r2SCAN meta-GGA gives cubic GeTe (space group Fm-3m) (at 8 GPa) a calculated energy band gap of 0.00 eV. As measured, GeTe (amorphous) at ambient pressure has an optical gap of 0.7 eV (298 K, Tauc gap).

PET-MAD-S 1.6 (machine-learned potential) gives HfMoCN (space group R3m) an elastic constant C44 of 150.0 GPa, a ν (Hill average) of 0.305, a longitudinal acoustic velocity (polycrystalline average) of 6.163 km/s, an aggregate shear-wave velocity V_S of 3.265 km/s and a θ_D^el of 487.3 K.

DFT (PBEsol) gives trigonal RhCu2Al3 (space group P-3m1) an incompressibility of 160 GPa.

r2SCAN meta-GGA gives ScCuPb (space group P63mc) a density of states within about 0.2 eV of the Fermi energy of 0.185 states/eV per atom.

SCAN+rVV10 gives BaMg2LaFe (space group Imma) (Imma order) (remark: doubtful: it includes the strain energy of another functional's geometry) a formation energy per atom of 0.19 eV/atom.

HSE06 hybrid DFT gives rhombohedral SmInTeSe (space group R3m) a maximum spin magnetic moment on a single atom of 5.519 Bohr magnetons.

DFT (PBEsol) predicts that rhombohedral AgSbTe2 (space group R-3m) has an incompressibility of 61 GPa. Measurements on AgSbTe2 (Fm-3m) find a bulk modulus of 45 GPa.

DD-r2SCANH predicts that rhombohedral PtS2 (space group R-3m) has a calculated energy band gap of 1.99 eV. In the lab, PtS2 (P-3m1) shows a band gap of 0.7 eV (powder, quoted from Hulliger).

DFT (PBEsol) gives rhombohedral CdAlSbSe (space group R3m) an elastic constant C13 of 32.32 GPa, an elastic constant C33 of 95.75 GPa, an elastic constant C44 of 18.76 GPa, a ν (Hill average) of 0.314, a longitudinal acoustic velocity (polycrystalline average) of 4.062 km/s and an aggregate shear-wave velocity V_S of 2.115 km/s.

r2SCAN meta-GGA gives tetragonal AgCu (space group P4/mmm) (-2.25% uniaxial strain along [110], other dimensions held) a density of states within about 0.2 eV of the Fermi energy of 0.272 states/eV per atom, an average electron speed at the Fermi level of 10.54 10⁵ m/s, a ΔE vs. the undeformed cell of 4.233 meV atom⁻¹ and a σ_uniaxial (tensile > 0) of -4.025 GPa.

mBJ predicts that trigonal RbCrS2O8 (space group P-3) (remark: doubtful) has a harmonic mean of the directional hole effective masses of 8.001 mₑ.

HSE06 hybrid DFT predicts that HfZrCo2Pt2Zn2 (space group P-4m2) (on the lattice of HfZrCo2Ni2Zn2) has a density of states within about 0.2 eV of the Fermi energy of 0.223 states/eV per atom, a near-E_F spin polarization of 94.00 % and a maximum spin magnetic moment on a single atom of 1.516 Bohr magnetons.

DFT (PBEsol) predicts that tetragonal BaFeO2H (space group P4/mmm) (spins up-up-down) has a calculated energy band gap of 0.00 eV.

r2SCAN meta-GGA predicts that orthorhombic TaNbNi2Si2 (space group Pmn21) (at 4 GPa) has a maximum distance from Si to its first-shell neighbors of 2.639 Å and a ΔV/V_0 of -1.670 %.

optB88-vdW gives hexagonal ZrAuGa (space group P63/mmc) a V/N of 18.4 Å³/atom.

r2SCAN meta-GGA gives CaYCu4 (space group F-43m) a density of states within about 0.2 eV of the Fermi energy of 0.534 states/eV per atom, a G_VRH of 32.31 GPa, a Young's modulus E in the Hill approximation of 85.59 GPa, an elastic constant C11 of 117.9 GPa, an elastic constant C12 of 63.08 GPa and an elastic constant C44 of 36.07 GPa.